Computed values

Compound & Space group & Case & experimental value & Method & Remark & Calculated band gap [eV] \\
\hline
Ba3V2O8 & R-3m & +2% biaxial strain in the (0001) plane & unstrained Ba3V2O8 (R-3m): band gap 3.57 eV (powder, UV-vis diffuse reflectance) & HSE06 & - & 5.42 \\
iron tungstate & #2 & - & - & r2SCAN & - & 0.00 \\
InGa$_2$BAs$_4$ & #115 & - & - & N12-SX & - & 1.03 \\
AgFe$_2$GaTe$_4$ & #1 & - & - & PBEsol+DMFT & not the ground state & 0.00 \\
HfTiS2Se2 & P-3m1 & +1% biaxial strain in the (0001) plane, other dimensions held & - & r²SCAN+rVV10 & - & 0.00 \\
ordered Cd$_{0.5}$Hg$_{0.25}$Zn$_{0.25}$Te & #8 & +3% shear strain between [001] and [010] & - & PBEsol & - & 0.25 \\
ordered Zr$_{0.5}$Hf$_{0.5}$WC$_2$ & #12 & on the lattice of ZrW2TiC4 & - & PBEsol & - & 0.00 \\
MgSc$_3$N & #65 & - & - & r2SCAN & - & 0.00 \\
ordered Bi$_2$Se$_{1.5}$Te$_{1.5}$ & #160 & - & - & HSE06 & - & 0.60 \\
Hf3GaC & Cmcm & - & - & HSE06 & - & 0.00 \\
K$_2$NaYCl$_6$ & #148 & -3% biaxial strain in the (0001) plane & - & LDA (VWN) & - & 5.06 \\
Ba5BiAsO2 & Cm & - & - & rMS-RPBEl & - & 1.29 \\
C$_6$H$_{14}$P$_4$O$_4$Te$_2$ & #2 & - & - & TASK & - & 0.77 \\
ordered Mg$_{0.75}$Cd$_{0.25}$O & #166 & - & - & PBEsol & - & 2.23 \\
trifluoroiodomethane & #36 & -0.75% biaxial strain in the (010) plane & - & HSE06+D3 & - & 4.69 \\
C$_4$H$_{20}$B$_4$Cl$_2$N$_2$O$_6$ & #2 & - & - & HSEsol & - & 5.33 \\
C$_{18}$H$_{10}$Cl$_2$Bi$_2$ & #14 & - & - & HSE06+D3 & - & 3.47 \\
hexagonal cadmium sulfide & - & +1% uniaxial strain along [1-100] & unstrained CdS (P63mc): band gap 2.42 eV (bulk) & mBEEF & - & 1.87 \\
ordered Hf$_{0.5}$Zr$_{0.5}$NiSi$_2$ & #99 & at 6 GPa & - & PBEsol & - & 0.00 \\
Mo$_3$RhPt$_2$ & #156 & - & - & r2SCAN & - & 0.00 \\
TiGaBr$_6$ & #148 & - & - & HSE06 & - & 0.00 \\
CaSr$_2$RhO$_5$ & #71 & - & - & PBEsol+DMFT & - & 0.00 \\
TaWNb$_2$Si$_4$As$_4$ & #107 & on the lattice of TaWNb2Si4P4 & - & HSE06 & - & 0.00 \\
CaLaAuSSe$_2$ & #63 & at 8 GPa & - & M08-SO & - & 3.97 \\